Simulation summary

When a N atom occupying an O lattice site (next to 2 Sn and 1 Zn) in SnZnO₃ (space group C2/m, no. 12) (x_N = 8.33%) is calculated with PBEsol, the lattice parameter a is 12.88 angstrom, the cell parameter along the b axis is 3.248 angstrom, the lattice constant c is 6.092 angstrom, the ⟨d⟩ from the doped site to its 3 NNs is 2.041 angstrom and the per-atom volume change ΔV/V_0 is 0.938 %. We ran PBE on a S atom occupying a N lattice site (next to 3 Ga and 3 Sc) in GaSc₃N₄ (space group R3̄m, no. 166) (x_S = 6.25%) and found that its lattice parameter a is 3.197 angstrom, its lattice constant c is 31.09 angstrom, its ⟨d⟩ from the doped site to its 6 NNs is 2.404 angstrom and its per-atom volume change ΔV/V_0 is 3.358 %. When a Sb atom occupying a Ge lattice site (site 5 of 7) in SiGe₇ (space group P3m1, no. 156) (1 out of 28) is calculated with PBEsol, the lattice parameter a is 4.031 angstrom, the lattice constant c is 13.11 angstrom, the ⟨d⟩ from the doped site to its 4 NNs is 2.632 angstrom and the per-atom volume change ΔV/V_0 is 2.282 %. When Bi substituting for Sn (next to 4 Ge) in Sn2PbSiGe4 (space group Pm) (12.5% Bi) is calculated with r2SCAN, the lattice parameter a is 7.042 angstrom, the cell parameter along the b axis is 4.286 angstrom, the lattice constant c is 7.375 angstrom, the ⟨d⟩ from the doped site to its 4 NNs is 2.759 angstrom and the per-atom volume change ΔV/V_0 is 1.198 %. We ran LDA on Ga substituting for Zn in CuZnO2 (space group P-4m2) (under +1% of biaxial strain in the (001) plane, 12.5% Ga) and found that its lattice parameter a is 3.204 angstrom, its lattice constant c is 8.659 angstrom, its ⟨d⟩ from the doped site to its 4 NNs is 1.860 angstrom and its per-atom volume change ΔV/V_0 is 0.402 %. We ran PBE on a (010) film of ZrSi (about 10 Å thick) and found that its lattice parameter a is 5.322 angstrom, its cell parameter along the b axis is 7.018 angstrom, its nearest-neighbor distance averaged over all atoms is 2.566 angstrom and its height difference Δz between the highest and lowest atoms is 7.714 angstrom. When Sb₂SeTe₂ (space group R3m, no. 160) is calculated with PBE+D3(BJ), the lattice parameter a is 4.193 angstrom, the lattice constant c is 29.09 angstrom, the volumetric mass density is 6.495 g/cm^3, the nearest-neighbor distance averaged over all atoms is 2.954 angstrom and the mean spacing of neighbouring layers is 9.698 angstrom. We ran r2SCAN on chalcopyrite AgGaS2 (space group I-42d) and found that its lattice parameter a is 5.756 angstrom, its lattice constant c is 10.39 angstrom, its volumetric mass density is 4.663 g/cm^3, its nearest-neighbor distance averaged over all atoms is 2.354 angstrom and its shortest interatomic distance is 2.287 angstrom. Measurements on it find a = 5.755 Å and a density of 4.72 g/cm³ (chalcopyrite, X-ray). We ran PBEsol on a Sb atom occupying a S lattice site in LiRbS (space group P4/nmm, no. 129) (1 out of 8) and found that its lattice parameter a is 4.430 angstrom, its lattice constant c is 7.385 angstrom, its ⟨d⟩ from the doped site to its 4 NNs is 2.827 angstrom and its per-atom volume change ΔV/V_0 is 5.674 %. When LuSi2NbO8 (space group I-4m2) is calculated with PBEsol, the lattice parameter a is 6.592 angstrom and the lattice constant c is 5.927 angstrom. We ran PBEsol on a Ga atom occupying a Ge lattice site in HfGeO₄ (space group Cmmm, no. 65) ((010) biaxial strain ε_∥ = -0.8% (ordered-cell indexing), 1 of 4 sublattice sites) and found that its lattice parameter a is 6.447 angstrom, its cell parameter along the b axis is 6.650 angstrom, its lattice constant c is 3.019 angstrom, its ⟨d⟩ from the doped site to its 6 NNs is 1.994 angstrom and its per-atom volume change ΔV/V_0 is 0.260 %. We ran r2SCAN on a B atom occupying a Zn lattice site (site 3 of 5) in 15R-ZnS (space group R3m, no. 160) (x_B = 20%) and found that its lattice parameter a is 3.758 angstrom, its lattice constant c is 44.76 angstrom, its ⟨d⟩ from the doped site to its 4 NNs is 2.143 angstrom and its per-atom volume change ΔV/V_0 is -6.836 %. We ran PBEsol on a Pb atom occupying an In lattice site in In₂Ba₃O₅F₂ (space group I4/mmm, no. 139) (1 out of 4) and found that its lattice parameter a is 4.246 angstrom, its lattice constant c is 22.74 angstrom, its ⟨d⟩ from the doped site to its 5 NNs is 2.202 angstrom and its per-atom volume change ΔV/V_0 is 3.783 %. We ran PBE on TiSi₂TaC₄ (space group P3m1, no. 156) and found that its lattice parameter a is 3.210 angstrom and its lattice constant c is 10.92 angstrom. We ran rVV10 on a Bi atom occupying a Mo lattice site in alpha-MoTe₂ (1 out of 8) and found that its lattice parameter a is 3.647 angstrom, its lattice constant c is 14.60 angstrom, its ⟨d⟩ from the doped site to its 6 NNs is 3.103 angstrom and its per-atom volume change ΔV/V_0 is 5.282 %. We ran PBEsol on a Hg atom occupying an Al lattice site in Al₂SbAs (space group P4̄m2, no. 115) (x_Hg = 5%) and found that its lattice parameter a is 4.183 angstrom, its lattice constant c is 5.979 angstrom, its ⟨d⟩ from the doped site to its 4 NNs is 2.691 angstrom and its per-atom volume change ΔV/V_0 is 0.578 %. When an As atom occupying a S lattice site (site 3 of 3) in W₂S₃Te (space group P3m1, no. 156) (1 out of 12) is calculated with rev-vdW-DF2, the lattice parameter a is 3.274 angstrom, the lattice constant c is 12.66 angstrom, the ⟨d⟩ from the doped site to its 3 NNs is 2.561 angstrom and the per-atom volume change ΔV/V_0 is -0.098 %. When Ga₅BP₆ (space group P3m1, no. 156) is calculated with r2SCAN, the lattice parameter a is 3.740 angstrom and the lattice constant c is 18.64 angstrom. We ran LDA on NiZr₂ (space group I4/mcm, no. 140) and found that its lattice parameter a is 6.368 angstrom and its lattice constant c is 5.092 angstrom. Measurements on it find a = 6.509, c = 5.259 Å (303 K, powder XRD). We ran r2SCAN+rVV10 on WMoO6 (space group Pmn21) and found that its lattice parameter a is 3.720 angstrom, its cell parameter along the b axis is 13.76 angstrom, its lattice constant c is 3.833 angstrom, its volumetric mass density is 6.363 g/cm^3, its nearest-neighbor distance averaged over all atoms is 1.776 angstrom and its mean spacing of neighbouring layers is 6.878 angstrom. When beta-brass (ZnCu) is calculated with PBE, the lattice parameter a is 2.959 angstrom, the volumetric mass density is 8.261 g/cm^3, the nearest-neighbor distance averaged over all atoms is 2.563 angstrom and the shortest interatomic distance is 2.563 angstrom. Experimentally, it has a = 2.945 Å (CsCl type) and a density of 8.32 g/cm³ (zhanghengite, calculated from X-ray cell). When Ni substituting for Zn in MgZnO2 (space group Pmn21) (1 in 8) is calculated with PBE, the lattice parameter a is 3.290 angstrom, the cell parameter along the b axis is 5.705 angstrom, the lattice constant c is 5.218 angstrom, the ⟨d⟩ from the doped site to its 4 NNs is 1.999 angstrom and the per-atom volume change ΔV/V_0 is -0.277 %. We ran PBEsol on a Sb atom occupying a Si lattice site in MnP-type PtSi (x_Sb = 25%) and found that its lattice parameter a is 5.953 angstrom, its cell parameter along the b axis is 3.671 angstrom, its lattice constant c is 5.984 angstrom, its ⟨d⟩ from the doped site to its 8 NNs is 2.813 angstrom and its per-atom volume change ΔV/V_0 is 9.732 %. When ZnCdBe₂Te₄ (space group Cm, no. 8) is calculated with PBEsol, the lattice parameter a is 13.87 angstrom, the cell parameter along the b axis is 4.169 angstrom, the lattice constant c is 7.331 angstrom, the volumetric mass density is 5.610 g/cm^3, the nearest-neighbor distance averaged over all atoms is 2.499 angstrom and the interaxial angle β in the conventional cell is 99.44 degrees.